Crystal, Space group, System, Theory, Remark, Result, experiment
Na2AgCl3, Immm, -1% biaxial strain in the (001) plane, HSE06, -, V/N 22.1 Å^3/atom, -
Al2O3 (aluminum oxide), R3m, -1.5% biaxial strain in the (0001) plane, PET-MAD-S 1.6 (machine-learned potential), -, V/N 8.8 Å^3/atom, unstrained Al2O3 (R-3c): volume 8.47 Å³/atom (diffraction)
Ti4CN3, Cmmm, -, M06-SX, -, calculated band gap 0.00 eV, -
MgCdPbSiPAs3, P1, -, HSE06, doubtful: it includes the strain energy of another functional's geometry, alloy formation enthalpy from the P1 parent compounds Mg2PbSiPAs3 and Cd2PbSiPAs3 -0.202 meV atom⁻¹, -
ordered Mg0.5Cd0.5O, R-3m, +2% biaxial strain in the (0001) plane, mBEEF, -, V/N 11.6 Å^3/atom, -
Ta2WRu intermetallic, Fm-3m, -, mBEEF, -, density of states N(E) averaged over approximately EF ± 0.2 eV 0.383 states/eV per atom; average Fermi velocity 4.054 10⁵ m/s, -
ordered Y2In0.5Ga0.5N3, P2/m, -, PBEsol, -, V/N 13.2 Å^3/atom, -
TiAg2In4 intermetallic, P4/mmm, -, PBEsol, -, ΔEf -0.09 eV per atom, -
MoRh, Cmmm, -, rev-vdW-DF2, -, V/N 14.5 Å^3/atom, -
NiPtAg2O4 (nickel platinum silver oxide), P2/m, -3% uniaxial strain along [010], PET-OMat-S (machine-learned potential), -, frequency of the lowest Γ-point optical mode (negative values denote imaginary frequencies) 27.70 cm^-1, -
Hf2TiMnAl3 intermetallic, P6mm, +1% uniaxial strain along [11-20], r2SCAN, doubtful, magnetic moment 0.31 μ_B/atom, -
Cd2InPN4, Pmn2_1, on the lattice of Mg2InPN4, HSE06, -, calculated band gap 2.08 eV, -
ordered In0.8Ga0.2P0.8As0.2, I-4m2, at 0.5 GPa, HSE06, without LO-TO splitting, highest phonon wavenumber at q = 0 (without LO–TO splitting) 349 cm^-1, -
ordered MgSe0.6Te0.4, R3m, -, MACE-MPA-0 (machine-learned potential), -, Voigt–Reuss–Hill shear modulus 15.37 GPa; VRH Young's modulus 41.33 GPa; elastic stiffness coefficient c11 68.75 GPa; elastic stiffness coefficient c12 32.64 GPa; elastic stiffness coefficient c13 29.97 GPa; elastic stiffness coefficient c33 77.13 GPa, -
NaBiS2 (sodium bismuth sulfide), Pm, -, PET-OMat-S (machine-learned potential), -, bulk modulus B 24 GPa, -
AgBS2, C2/c, -, HSE06, doubtful: it relaxed to a cell whose proportions differ from the given one's by over 8%, V/N 21.4 Å^3/atom, -
BaLa2SnO6 (barium lanthanum tin oxide), R3, -, HSEsol+SOC, -, CBM effective mass 0.47 mₑ, -
Cd5MgS4Se2, P-3m1, -, HSE06, -, ΔEf -0.78 eV per atom, -
Nb8Ni3Ru intermetallic, C2/m, -, SG4, -, V/N 15.4 Å^3/atom, -
Cu2ZnHfSe4, I-42m, -, MACE-MPA-0 (machine-learned potential), without LO-TO splitting, highest phonon wavenumber at q = 0 (without LO–TO splitting) 226 cm^-1, -
NbVW intermetallic, Imma, -, PET-MAD-S 1.6 (machine-learned potential), -, ΔEf -0.03 eV per atom, -
Ag2CdSnS2Se2, Fmm2, -, HSE06, -, calculated band gap 0.97 eV, -
SrZn2F6 (strontium zinc fluoride), P-31m, -1% uniaxial strain along [1-100], PBEsol, -, static dielectric constant ε0 7.9, -
Cu3Al5, P-6m2, -, r2SCAN, -, ρ(300 K) 8.3 micro-ohm cm, -
V4Pd intermetallic, I4/mmm, -, PBEsol, -, frequency of the lowest Γ-point optical mode (negative values denote imaginary frequencies) 96.16 cm^-1, -
tetragonal YC2, -, "+2% uniaxial strain along [110], other dimensions held", HSE06, without LO-TO splitting, highest phonon wavenumber at q = 0 (without LO–TO splitting) 1722 cm^-1, -
ordered Rb0.75K0.25I, Cmmm, -3% biaxial strain in the (001) plane, r2SCAN, without LO-TO splitting, highest phonon wavenumber at q = 0 (without LO–TO splitting) 118 cm^-1, -
WMoSiGe3, Cm, -, PET-OMAD-S (machine-learned potential), -, bulk modulus B 185 GPa, -
MoAs, P-6m2, -, HSE06, -, calculated band gap 0.00 eV, -
LaYMo2N6, Pm, -, M06-HF, -, calculated band gap 7.88 eV, -
BaAgAl3, I4mm, -, vdW-DF-C09, -, calculated band gap 0.00 eV, -
Ru2NiAl3 intermetallic, P4/mmm, -, optB88-vdW, -, density of states N(E) averaged over approximately EF ± 0.2 eV 0.581 states/eV per atom, -